## hexagonal erbium disilicide
DFT-PBE results
lattice constant a: 4.090 Å
lattice constant c: 3.875 Å
experiment: a = 3.799, c = 4.09 Å (hexagonal, AlB2 type, Si-deficient, also given as ErSi1.7)

## Sc3CrO6 (space group R-3)
revTPSS results
magnetic moment: 0.30 μB/atom

## pyrochlore yttrium dititanate
DFT-r2SCAN results
calculated least direct gap: 3.28 eV

## Pd2Ga (space group Pnma)
DFT-PBE results
formation energy: -0.63 eV/atom
experiment: formation enthalpy = -193 kJ/mol (give or take 0.021, by high-temperature direct synthesis calorimetry)